DFT results

compound  space group  lab value  functional  volume [Å³/atom]
Ti₂CuAl₅  P4/mmm  -  r²SCAN  14.9
RuPtBe2  Fm-3m  -  r²SCAN  10.9
CaFe2O4-type BaLa₂O₄  -  -  HSE06  17.9
LiAgBr2  P4/mmm  -  r²SCAN  23.1
ThC₄  C2/m  -  r²SCAN  12.1
PdHg₂  P4/mmm  -  r²SCAN  22.3
Zn₂VN₃  Cmc2₁  -  r²SCAN  11.5
uranic oxide (UO₃)  Cmmm  UO3 (Pm-3m): volume 18.06 Å³/atom (diffraction)  r2SCAN+rVV10  21.8
Bi₃OTe₂  P3̄m1  -  r2SCAN+rVV10  29.2
HfSb  P6₃/mmc  -  r2SCAN+rVV10  24.0
platinum monoboride (PtB)  P3̄m1  PtB (P63/mmc): volume 9.91 Å³/atom (diffraction)  r²SCAN  11.6
Sc2Ru  I4/mmm  -  PBEsol  19.2
β-NaFeO2-type magnesium tin nitride  -  -  r2SCAN+rVV10  13.8
NbSeS₂  P1̄  -  r2SCAN+rVV10  20.5
RbGaSe2  C2  -  r²SCAN  30.4
Sc2GaO3(BO3)  P21/m  -  r²SCAN  11.5
Ga₆S₇  P3m1  -  r²SCAN  22.0
La₄C₃  I4̄3d  -  HSE06  22.0
NaLiZnCl₄  Pc  -  r2SCAN+rVV10  25.1
plumbous iodide (PbI₂)  P2₁/c  PbI2 (R-3m): volume 41.84 Å³/atom (diffraction)  r2SCAN+rVV10  39.8
NaCa₄  P6₃/mmc  -  r2SCAN+rVV10  42.1
K₃Sb₄O₁₀(BO₃)  P1̄  volume 14.25 Å³/atom (diffraction)  r²SCAN  14.3
Ca₂RhH₇  Imm2  -  r²SCAN  12.3
Li₄ZnO₃  C2  -  r²SCAN  9.1